First-principles data

Calculations on a sheet of Cl3Cr with MS2 yield an ionization energy of 7.29 eV. Calculations on a (11-20)-oriented surface of ordered AlAs0.5Sb0.5 (R3m, no. 160) (8.4-Å-thick slab) with r2SCAN yield an ionization energy of 5.32 eV. Calculations on a (0 1 0)-oriented surface of Mg3SSe5Zn3 (Cm, no. 8) (6.2-Å-thick slab) with HSE06@PBE yield an ionization energy of 6.61 eV. With PBEsol, we obtain for V_{Mo} (q = 0) in a sheet of MoS2 (biaxial strain ε_∥ = +1.2%, cell size 36 atoms) an ionization energy of 5.70 eV. Calculations on a sheet of beta-ClNZr (thickness of 2 layers) with r2SCAN yield an ionization energy of 6.85 eV. Calculations on the (010) surface of ZrTiN2O (Cc) (8.1 Å film) with PBE yield an ionization energy of 5.71 eV. With PBEsol, we obtain for a (0 1 0)-oriented surface of orthorhombic BiF3 (10.8-Å-thick slab) an ionization energy of 8.30 eV. With PBE+D3(BJ), we obtain for a sheet of Bi2Te2S (R3m) (2 layers) (remark: doubtful) an ionization energy of 4.65 eV. With PBE, we obtain for a (1 0 0)-oriented surface of CuRbTe (P4/nmm, no. 129) (4.7-Å-thick slab) an ionization energy of 2.35 eV. Calculations on a sheet of HfPtSe4 with LDA yield an ionization energy of 5.37 eV. Calculations on a sheet of MoS6W2 (Cm, no. 8) (1 layer thick) with HSE06@PBE yield an ionization energy of 5.96 eV. With HSE06, we obtain for a sheet of HfSe2 (+1% in-plane biaxial strain) an ionization energy of 6.07 eV. With LDA, we obtain for a sheet of GeSb2SeTe3 (R3m, no. 160) (1 layer thick) (remark: doubtful) an ionization energy of 5.86 eV. Calculations on the (110) surface of zinc-blende CdTe (F-43m) (9.4 Å film) with LAK yield an ionization energy of 5.54 eV. When the (110) surface of CdTe (F-43m) is measured, the ionisation energy is 5.78 eV ((110) face, photothreshold). With PBE, we obtain for a sheet of AgP2SbSe6 (C2, no. 5) (thickness of 2 layers) an ionization energy of 5.34 eV. Calculations on the (11-20) surface of Zn5S2Se2Te (R3m) (4.0 Å film) with PBE yield an ionization energy of 5.66 eV. Calculations on a (1 1 0)-oriented surface of zinc-blende AsGa (16.3-Å-thick slab) with HSE06@PBE yield an ionization energy of 5.25 eV. Experimentally, it has an ionisation energy of 5.47 eV ((110) face, 300 K, photoelectric threshold). With LDA, we obtain for a sheet of Ge2SSe (Pmc21) (3 layers) (remark: doubtful) an ionization energy of 4.69 eV. When Ge2SSe (alloy, Pnma) is measured, the ionisation energy is 5.6 eV (XPS). With r2SCAN, we obtain for a sheet of Al3Se2S an ionization energy of 6.13 eV. With PBEsol, we obtain for a (1 1 0)-oriented surface of ordered Ge0.5Si0.5O2 (C2221, no. 20) (15.0-Å-thick slab) an ionization energy of 8.31 eV. With PBE, we obtain for the (11-20) surface of InAlN2 (R3m) (8.3 Å film) an ionization energy of 5.10 eV. With PBE, we obtain for a (11-20)-oriented surface of ordered Ga0.5Al0.5P0.5Sb0.5 (R3m, no. 160) (8.2-Å-thick slab) an ionization energy of 4.87 eV. With PBEsol, we obtain for a (1 0 0)-oriented surface of ordered GaP0.5Sb0.5 (Pmn21, no. 31) (8.3-Å-thick slab) an ionization energy of 5.15 eV. Calculations on a sheet of ZnSnBr6 (R3) (1 layer) with HSE06@PBE yield an ionization energy of 7.95 eV. Calculations on a (0 0 1)-oriented surface of ordered Sc0.5Al0.5N (I41/amd, no. 141) (8.4-Å-thick slab) with LAK yield an ionization energy of 3.99 eV. With PBE0@PBE, we obtain for a (111) film of Mg2Ge (about 11 Å thick, with Be for the outermost Mg) an ionization energy of 5.44 eV. With PBE, we obtain for a (11-20)-oriented surface of In2PSbSr (P63mc, no. 186) (4.4-Å-thick slab) an ionization energy of 3.76 eV. With HSE06@PBE, we obtain for a sheet of AsO4P (Pnma, no. 62) (thickness of 2 layers) an ionization energy of 10.08 eV. Calculations on the (100) surface of Zn5S3SeTe (Imm2) (3.9 Å film) with HSE06 yield an ionization energy of 5.58 eV. Calculations on a (0 1 0)-oriented surface of GeN4Si2 (P21/m, no. 11) (5.9-Å-thick slab) with PBE yield an ionization energy of 6.19 eV. Calculations on a (1 0 0)-oriented surface of Al3PSb2 (I-4m2, no. 119) (4.2-Å-thick slab) with HSE06 yield an ionization energy of 5.45 eV. With PBEsol+D3(BJ), we obtain for a sheet of BiSbSeTe2 (P21/m, no. 11) (thickness of 2 layers) an ionization energy of 5.07 eV.